LaLuO3 in P3m1 by MACE-MPA-0 (machine-learned potential) -> elastic constant C11 169.3 GPa, elastic constant C12 150.2 GPa, elastic constant C13 74.79 GPa, elastic constant C33 147.2 GPa, elastic constant C44 49.54 GPa
InBN₂ in P3m1 by PBE (remark: doubtful: the cell is unstable against strain in DFT) -> elastic constant C11 -331.0 GPa, elastic constant C12 658.0 GPa, elastic constant C13 99.22 GPa, elastic constant C33 520.3 GPa, elastic constant C44 23.08 GPa
Rb₂CaH₂Cl₂ in P4/mmm by PBE+D3(BJ) (remark: doubtful: the cell is unstable against strain in DFT) -> elastic constant C11 41.41 GPa, elastic constant C12 17.39 GPa, elastic constant C13 -0.47 GPa, elastic constant C33 11.76 GPa, elastic constant C44 -5.96 GPa
Ni2VSb in Fm-3m, on the lattice of Ni2MnSb by PET-OMat-S (machine-learned potential) -> elastic constant C11 133.1 GPa, elastic constant C12 158.7 GPa, elastic constant C44 62.86 GPa
AgCu2Ti in F-43m by SevenNet-0 (machine-learned potential) -> elastic constant C11 104.2 GPa, elastic constant C12 130.6 GPa, elastic constant C44 21.22 GPa
CuZrTeO₆ in P4₂nm by SevenNet-0+D3(BJ) (machine-learned potential) -> elastic constant C11 189.2 GPa, elastic constant C12 127.0 GPa, elastic constant C13 137.5 GPa, elastic constant C33 277.8 GPa, elastic constant C44 -7.44 GPa
lanthanum scandate (LaScO₃) in P3m1 by MACE-MPA-0 (machine-learned potential) (remark: doubtful: the cell is unstable against strain in DFT) -> elastic constant C11 152.1 GPa, elastic constant C12 132.8 GPa, elastic constant C13 61.98 GPa, elastic constant C33 117.4 GPa, elastic constant C44 45.23 GPa
barium copper selenide (Ba₂CuSe₃) in P-6 by SevenNet-0 (machine-learned potential) -> elastic constant C11 31.12 GPa, elastic constant C12 39.33 GPa, elastic constant C13 15.81 GPa, elastic constant C33 54.04 GPa, elastic constant C44 6.92 GPa
palladium nickel magnesium nitride (Pd₃Ni₃Mg₂N₂) in P4mm by MACE-MPA-0 (machine-learned potential) (remark: doubtful: it relaxed to a cell whose proportions differ from the given one's by over 8%) -> elastic constant C11 209.2 GPa, elastic constant C12 101.8 GPa, elastic constant C13 117.9 GPa, elastic constant C33 186.7 GPa, elastic constant C44 -51.94 GPa
lead zinc sulfide (PbZnS₂) in R-3m by MACE-MPA-0 (machine-learned potential) -> elastic constant C11 75.26 GPa, elastic constant C12 72.91 GPa, elastic constant C13 51.76 GPa, elastic constant C33 119.5 GPa, elastic constant C44 24.90 GPa
La₂Ti₂O₅Se in P4/mmm by MACE-MPA-0 (machine-learned potential) -> elastic constant C11 266.1 GPa, elastic constant C12 134.6 GPa, elastic constant C13 50.25 GPa, elastic constant C33 143.4 GPa, elastic constant C44 -8.20 GPa
cobalt (Co) in Fm-3m by LDA -> elastic constant C11 392.1 GPa, elastic constant C12 228.8 GPa, elastic constant C44 195.9 GPa, νH 0.291, longitudinal acoustic velocity (polycrystalline average) 6.917 km/s, transverse acoustic velocity vT in polycrystalline form 3.758 km/s [measured: C11 = 225 GPa (298 K), C12 = 160 GPa (298 K), C44 = 92 GPa (298 K), Poisson's ratio = 0.337 (β (fcc), 298 K); Co (P63/mmc): longitudinal speed of sound = 5.73 km/s (298 K); Co (hcp, P63/mmc): transverse speed of sound = 3037 m/s (polycrystal)]
In₄NPAs₂ in P-42m by GFN1-xTB (tight binding) -> elastic constant C11 78.17 GPa, elastic constant C12 52.52 GPa, elastic constant C13 50.46 GPa, elastic constant C33 77.83 GPa, elastic constant C44 -7.84 GPa
TlYTe2 in I4/mcm by PBEsol (remark: doubtful: the cell is unstable against strain in DFT) -> elastic constant C11 33.60 GPa, elastic constant C12 7.47 GPa, elastic constant C13 13.40 GPa, elastic constant C33 70.73 GPa, elastic constant C44 -37.94 GPa
indium gallium telluride (InGaTe₃) in P6₃/mmc by PET-OMat-S (machine-learned potential) -> elastic constant C11 47.69 GPa, elastic constant C12 47.18 GPa, elastic constant C13 24.64 GPa, elastic constant C33 52.74 GPa, elastic constant C44 5.38 GPa
HfZr2SiO8 in I-4 by MACE-MPA-0 (machine-learned potential) -> elastic constant C11 318.3 GPa, elastic constant C12 224.2 GPa, elastic constant C13 125.1 GPa, elastic constant C33 302.6 GPa, elastic constant C44 -1.45 GPa
BiNbC2 in R3m by PBE+D3(BJ) (remark: doubtful: the cell is unstable against strain in DFT) -> elastic constant C11 193.5 GPa, elastic constant C12 84.00 GPa, elastic constant C13 20.07 GPa, elastic constant C33 54.88 GPa, elastic constant C44 -16.24 GPa
magnesium titanate (MgTiO₃) in R3m by PBE (remark: doubtful: the cell is unstable against strain in DFT) -> elastic constant C11 183.6 GPa, elastic constant C12 115.0 GPa, elastic constant C13 38.09 GPa, elastic constant C33 173.7 GPa, elastic constant C44 -262.3 GPa
Zr₄CBi₄ in I4/mmm by PET-OMAD-S (machine-learned potential) -> elastic constant C11 81.29 GPa, elastic constant C12 44.33 GPa, elastic constant C13 51.33 GPa, elastic constant C33 118.6 GPa, elastic constant C44 -5.10 GPa
LaCo₂BO₆ in R32 by MACE-MPA-0 (machine-learned potential) -> elastic constant C11 163.0 GPa, elastic constant C12 184.7 GPa, elastic constant C13 83.75 GPa, elastic constant C33 142.7 GPa, elastic constant C44 0.30 GPa
lanthanum aluminate (LaAlO₃) in P3m1 by r²SCAN (remark: doubtful: the cell is unstable against strain in DFT) -> elastic constant C11 158.9 GPa, elastic constant C12 134.4 GPa, elastic constant C13 58.16 GPa, elastic constant C33 73.63 GPa, elastic constant C44 31.03 GPa
AgGaSn in I4mm by PET-OMat-S (machine-learned potential) -> elastic constant C11 66.38 GPa, elastic constant C12 44.28 GPa, elastic constant C13 45.71 GPa, elastic constant C33 66.09 GPa, elastic constant C44 -0.16 GPa
Cd₂BVO₆ in R3 by PET-OMat-S (machine-learned potential) -> elastic constant C11 154.7 GPa, elastic constant C12 97.02 GPa, elastic constant C13 45.84 GPa, elastic constant C33 148.7 GPa, elastic constant C44 1.85 GPa
β-Sn3N4 in P63/m by PET-OMAD-S (machine-learned potential) -> elastic constant C11 151.1 GPa, elastic constant C12 108.9 GPa, elastic constant C13 68.73 GPa, elastic constant C33 238.0 GPa, elastic constant C44 -15.65 GPa